Calculated properties

We ran HSEsol on ordered PbCuCrTe0.5S2.5 in Pm and found that its largest spin moment on one atom is 3.074 μB. When NbZnI4 in C2/m is calculated with r2SCAN+D3(BJ), the volume is 32 Å³ per atom. We ran BEEF-vdW on Si7C5Ge2 in R3m and found that its density of states within about 0.4 eV of the Fermi level is 0.185 states/eV per atom. When Pb5Se5S in C2/m is calculated with vdW-DF-cx, the density of states within about 0.4 eV of the Fermi level is 0.584 states/eV per atom. We ran HSE06 on ordered Sn0.5Ge1.5C3 in I-4m2 (remark: doubtful) and found that its computed band gap is 0.4 eV. When SrPb2As2 in P-3m1 (using the SrCa2As2 cell parameters) is calculated with EV93 (remark: doubtful: the gap is so narrow that the bands may be crossed or inverted), the computed smallest direct gap is 0.252 eV. We ran revTPSS on ordered CuGa0.5Al0.5O2 in P-3m1 (biaxially strained by +0.8% in the (0001) plane) (remark: doubtful) and found that its hole mass (harmonic mean over directions) is 4.661 m_e. When InBiSb2S3Te3 in Cm (ordered, space group Cm, 100% unlike pairs) is calculated with HSE06+D3(BJ), the computed band gap is 0.9 eV. When 33R-silicon carbide (external pressure of 12 GPa) is calculated with r2SCAN, the volume is 10 Å³ per atom. In the lab, SiC (P3m1) at ambient pressure shows a volume of 10.34 Å³/atom (diffraction). When WCo3Si4 in R3 is calculated with HISS, the volume is 12 Å³ per atom. We ran r2SCAN+rVV10 on Ga2B2N3P in R3m and found that its density of states within about 0.2 eV of the Fermi level is 0.147 states/eV per atom. We ran PBEsol on SrBeSi in Pnma and found that its volume is 22 Å³ per atom.